DFT results

r²SCAN run on hexagonal UCuSn (space group P63/mmc, #194) finished: largest atomic moment = 2.70 μB, magnetisation = 0.00 T, size of the spin polarisation at Fermi level = 0.0 %, lead of parallel spins over the best other order = -12 meV per magnetic atom
r²SCAN run on tetragonal Mn2Ni2SiSb (space group I-42d, #122) finished: largest atomic moment = 3.58 μB, magnetisation = 0.92 T, size of the spin polarisation at Fermi level = 39 %, lead of parallel spins over the best other order = 187 meV per magnetic atom
r²SCAN run on monoclinic FePO4 (space group C2, #5) finished: largest atomic moment = 3.75 μB, magnetisation = 0.00 T, lead of parallel spins over the best other order = -29 meV per magnetic atom [measured: FePO4 (Pnma): ordered moment 4.15 μB (for Fe, at 2 K, by neutron diffraction, on a powder)]
r²SCAN run on monoclinic Li2V2O5 (space group C2/m, #12) (remark: the magnetic order is undecided) finished: largest atomic moment = 1.12 μB, magnetisation = 0.27 T, size of the spin polarisation at Fermi level = 100 %, lead of parallel spins over the best other order = 0.0 meV per magnetic atom
r²SCAN+rVV10 run on monoclinic VOF (space group Cm, #8) finished: largest atomic moment = 1.55 μB, magnetisation = 0.72 T, size of the spin polarisation at Fermi level = 100 %, lead of parallel spins over the best other order = 97 meV per magnetic atom
GGA-PBE run on hexagonal Co3Rh (space group P63/mmc, #194) finished: largest atomic moment = 1.84 μB, magnetisation = 1.48 T, size of the spin polarisation at Fermi level = 52 %, lead of parallel spins over the best other order = 27 meV per magnetic atom
r²SCAN+U run on orthorhombic CsCuTiF7 (space group Cmcm, #63) finished: largest atomic moment = 0.73 μB, magnetisation = 0.00 T, lead of parallel spins over the best other order = -76 meV per magnetic atom
r²SCAN run on Gd2MgTe4 (space group P-3m1) finished: largest atomic moment = 7.03 μB, magnetisation = 0.32 T, lead of parallel spins over the best other order = -1 meV per magnetic atom
r²SCAN+U run on KMnCl4 (space group R-3) finished: largest atomic moment = 3.78 μB, magnetisation = 0.28 T, lead of parallel spins over the best other order = 18 meV per magnetic atom
r²SCAN run on V2H (space group P42/m) finished: largest atomic moment = 0.23 μB, magnetisation = 0.00 T, size of the spin polarisation at Fermi level = 0.0 %, lead of parallel spins over the best other order = 0.0 meV per magnetic atom
GGA-PBE run on tetragonal Sr2ScO4 (space group I4/mmm, #139) finished: largest atomic moment = 0.29 μB, magnetisation = 0.11 T, size of the spin polarisation at Fermi level = 99 %, lead of parallel spins over the best other order = 11 meV per magnetic atom
r²SCAN+U run on rhombohedral Tl3Cr4O12 (space group R3, #146) (remark: the magnetic order is undecided) finished: largest atomic moment = 2.42 μB, magnetisation = 0.11 T, lead of parallel spins over the best other order = 0.0 meV per magnetic atom
r²SCAN run on tetragonal Ba2GdCu3O6 (space group P4/mmm, #123) finished: largest atomic moment = 6.89 μB, magnetisation = 0.00 T, lead of parallel spins over the best other order = -126 meV per magnetic atom
r²SCAN run on tetragonal CoMn2O6 (space group P42/mnm, #136) finished: largest atomic moment = 2.33 μB, magnetisation = 0.00 T, lead of parallel spins over the best other order = -28 meV per magnetic atom
r²SCAN+rVV10 run on rhombohedral YCmBr6 (space group R3, #146) (remark: the magnetic order is undecided) finished: largest atomic moment = 6.74 μB, magnetisation = 0.29 T, lead of parallel spins over the best other order = 0.0 meV per magnetic atom
r²SCAN run on Y2Cu2O5 (space group C2/c) (remark: the magnetic order is undecided) finished: largest atomic moment = 0.64 μB, magnetisation = 0.19 T, lead of parallel spins over the best other order = 0.0 meV per magnetic atom
r²SCAN+U run on InVO3 (space group R3c) finished: largest atomic moment = 1.56 μB, magnetisation = 0.41 T
r²SCAN run on FePdF5 (space group Pnna) finished: largest atomic moment = 3.91 μB, magnetisation = 0.00 T
r²SCAN+U run on monoclinic CoMn(SeO3)2 (space group P21/c, #14) finished: largest atomic moment = 4.24 μB, magnetisation = 0.00 T, lead of parallel spins over the best other order = -13 meV per magnetic atom
r²SCAN run on tetragonal Cs4NiAl3O8 (space group P-4, #81) finished: largest atomic moment = 1.93 μB, magnetisation = 0.00 T, lead of parallel spins over the best other order = -5.5 meV per magnetic atom
r²SCAN run on hexagonal NdFeNi3B (space group P6/mmm, #191) (remark: 4f moments left out) finished: largest atomic moment = 3.04 μB, magnetisation = 0.00 T, size of the spin polarisation at Fermi level = 0.0 %, lead of parallel spins over the best other order = -72 meV per magnetic atom
r²SCAN run on Li3MnC (space group P3m1) finished: largest atomic moment = 2.09 μB, magnetisation = 0.32 T, size of the spin polarisation at Fermi level = 32 %, lead of parallel spins over the best other order = 6.7 meV per magnetic atom
r²SCAN run on hexagonal Mn2MoN3 (space group P63/mmc, #194) finished: largest atomic moment = 3.42 μB, lead of parallel spins over the best other order = -196.6 meV per magnetic atom
r²SCAN+U run on spinel Co2GeO4 (remark: the magnetic order is undecided) finished: largest atomic moment = 2.62 μB [measured: ordered moment 3 μB (for Co, roughly)]